- LiOSSb (space group R3m): vdW-DF-C09 ΔH_f -1.19 eV atom⁻¹
- NbP (niobium phosphide) (space group P6̄m2), (101̄0) biaxial strain, ε = -1.5%: r²SCAN (remark: without LO-TO splitting) top zone-centre optical mode 380 1/cm [measured: unstrained NbP (non-centrosymmetric body-centred tetragonal (NbAs type), I41md): highest zone-centre phonon 389.2 cm⁻¹ (single crystal, 300 K, polarized micro-Raman)]
- 4H-ZnS (space group P63mc), -0.75% biaxial strain in the (0001) plane: GGA-PBEsol lowest Γ-point phonon frequency excluding acoustic modes (imaginary reported as negative) 47.31 1/cm
- Co₂Ni (space group I4/mcm): LDA electronic density of states near the Fermi level (within about 0.2 eV) 1.241 states/eV per atom, spin polarization near E_F -74.28 %, highest spin magnetic moment among all atomic sites 1.670 Bohr magnetons
- YScGaN3 (space group Imm2), +3% biaxial strain in the (001) plane: GGA-PBEsol longest Y–X distance (X = first-shell neighbor) 2.401 angstrom, out-of-plane strain normal to (001) -1.461 %
- wurtzite silicon carbide, (0001) biaxial strain, ε = +1.5%: r²SCAN (remark: without LO-TO splitting) top zone-centre optical mode 834 1/cm [measured: unstrained SiC (3-layer polytype, F-43m): highest zone-centre phonon 795 cm⁻¹ (Raman)]
- BrCs₂I (space group P4/mmm), (001) biaxial strain, ε = -0.5%: GGA-PBE out-of-plane strain normal to (001) 0.195 %
- Sr3MgPtO6 (space group R-3c), -1.6% uniaxial strain along [1-100]: GGA-PBE (remark: doubtful) m_e* 5.14 m0
- CoNiCu (space group Imm2), +3% biaxial strain in the (100) plane: SevenNet-l3i5 (machine-learned potential) cell volume per atom 11.4 Å3/atom
- C₄GeSi₃ (space group P3m1): GGA-PBEsol density 3.938 g/cc, average nearest-neighbor distance 1.898 angstrom, cell length a 3.124 angstrom, unit-cell parameter c 10.23 angstrom, ⟨d_NN⟩ (Ge site, 4-fold coordination) 1.953 angstrom
- NbPS₄ (space group I4̄), (001) biaxial strain, ε = +2%: SevenNet-l3i5 (machine-learned potential) cell volume per atom 28.6 Å3/atom
- AsIn₃P₂ (space group P3m1), (0001) biaxial strain, ε = -1.5%: GW (G0W0@PBE) theoretical E_g (direct) 0.857 eV
- calomel (dimercury dichloride): LDA cell volume per atom 25.1 Å3/atom [measured: volume 27.35 Å³/atom (diffraction)]
- AgTi (space group Pm3̄m), fixed MgAg cell: GGA-PBEsol average nearest-neighbor distance 2.843 angstrom, ⟨d_NN⟩ (Ti site, 8-fold coordination) 2.843 angstrom
- GaAlB2N4 (space group Cm), -1.2% biaxial strain in the (001) plane: HSE06@PBE theoretical E_g (direct) 5.336 eV
- Ga₅Li₁₈Si₃ (space group P3m1): GGA-PBE ΔH_f -0.24 eV atom⁻¹
- CdCu₂Zr (space group Fm3̄m): SCAN cell volume per atom 15.8 Å3/atom
- SbTaSe4 (space group Cmmm): PBEsol+D3(BJ)-ATM+SOC theoretical energy gap 0.00 eV
- Ge₂O₆Ti (space group I4/mmm): MACE-MPA-0 (machine-learned potential) cell volume per atom 9.3 Å3/atom
- In₂NSb (space group R3m): r²SCAN (remark: doubtful) average v_F 5.009 10⁵ m/s
- Ga₃NO₃ (space group P6₃/m), (101̄0) biaxial strain, ε = +2.4%: GFN1-xTB (tight binding) cell volume per atom 14.4 Å3/atom
- Co₄Fe₂MnNi₅ (space group Pmmm), pressurized to 4 GPa: AM05 magnetization M 1.32 μB/atom
- AlBAs2 (space group R3m): LDA cell volume per atom 17.7 Å3/atom
- Si₄TiZr (space group C2/m), ε_biax = +1.6% in the (100) plane, all other strains zero: GGA-PBEsol electronic density of states near the Fermi level (within about 0.4 eV) 0.289 states/eV per atom, elastic strain energy 8.851 meV atom⁻¹, ⟨σ_∥⟩ (tension positive) 5.659 GPa